DFT results

According to r²SCAN, magnesiotaaffeite-2N'2S (Mg₃BeAl₈O₁₆) has a cell volume per atom of 9 Å3/atom. As measured, it has a volume of 9.17 Å³/atom (diffraction). At the r²SCAN level, Ni₈Ir₂Ga (space group C2/m, #12) shows a cell volume per atom of 12 Å3/atom. According to r²SCAN+rVV10, Sr₃Pd₂Sb₃ (space group Cmcm, #63) has a cell volume per atom of 27 Å3/atom. At the r²SCAN level, SrAcNpN₄ (space group I4mm, #107) shows a cell volume per atom of 17 Å3/atom. According to r²SCAN, Ni7GaB2 (space group I4/mmm) has a cell volume per atom of 10 Å3/atom. At the r²SCAN+U level, Fe(SeO3)2 (space group P21/c) shows a cell volume per atom of 15 Å3/atom. At the r²SCAN level, La₂Pd₄Zn₃Ga (space group P4̄m2, #115) shows a cell volume per atom of 19 Å3/atom. At the r²SCAN level, Cu₁₂Ga₃Al (space group P4/mmm, #123) shows a cell volume per atom of 12 Å3/atom.